Simulation summary

Formula	Space group	observed	Theory	Calculated band gap Eg [eV]
Ni3Sn	P63/mmc	band gap = 0 eV (metallic, no gap)	r2SCAN	0.00